SrHfPt2 (P4/mmm, #123) | HISS | computed Eg 0.00 eV
In2SeBr4 (I4/mmm, #139) | r²SCAN | computed Eg 1.12 eV
Pb4CdSTe4 (R-3m, #166), at p = 6 GPa | HSE | computed Eg 0.58 eV
SrCu2P4 (I4/mmm, #139) | HSE | computed Eg 0.00 eV
AlGaS2F2 (Pm, #6) | HISS | computed Eg 5.59 eV
InAlP2 (I-42d, #122), (001) biaxial strain, ε∥ = +3%, ε⊥ = 0 | HSE | computed Eg 2.15 eV; vs experimental value: In0.5Al0.5P (zincblende random alloy, F-43m): smallest direct gap = 2.6 eV (film, low-temperature optical absorption)
BAl2N3 (Cmc2_1, #36) | evGW0@r2SCAN | computed Eg 6.51 eV
NiPtAl2 (P4/mmm, #123), +1.6% [001] uniaxial strain | DFT-LDA | computed Eg 0.00 eV
KLi2F3 (Immm, #71), (010) biaxial strain, ε∥ = +1.6%, ε⊥ = 0 | HSE | computed Eg 9.15 eV
Pt2In (P-1) | r2SCAN+SOC | computed Eg 0.00 eV
AlPS2TeSe (P1, #1), (1,1) superlattice | GW (G0W0 from HSE06) | computed Eg 2.71 eV
Pb4MgSe2Te3 (R3m, #160) | HISS | computed Eg 1.04 eV
HgTe (P4_2/mnm, #136), (001) biaxial strain, ε∥ = +1.5%, ε⊥ = 0 | GGA-PBEsol | computed Eg 0.00 eV; vs experimental value: unstrained HgTe (phase not stated): band gap = 0.0 eV (zero-gap material)
ZnCd2C3N6 (C2/m) | DFT-LDA | computed Eg 2.08 eV
Ba4BiAsO8 (Cmmm, #65), +1.5% [100] uniaxial strain | r²SCAN | computed Eg 1.88 eV
W4Nb3Mo (Cm), +0.75% biaxial strain in the (001) plane | HSE | computed Eg 0.00 eV